DFT results

r2SCAN+rVV10 gives Al3 C3 Nd1 (#160) an average volume per atom of 13.2 Å^3/atom.
r2SCAN+rVV10 predicts that Br3 O4 P1 Sn3 (#146) has an average volume per atom of 24.4 Å^3/atom.
In experiments on CsCu2Cl3 (Cmcm), the volume is 26.35 Å³/atom (diffraction). PBE gives CsCu2Cl3 (Cmcm) an average volume per atom of 28.6 Å^3/atom.
r2SCAN predicts that AgPdF3 (Pm-3m) has a calculated density of 6.04 g/cm3, a decomposition energy (negative if stable) of 103 meV atom⁻¹ and an E_coh per atom of 3.14 eV per atom.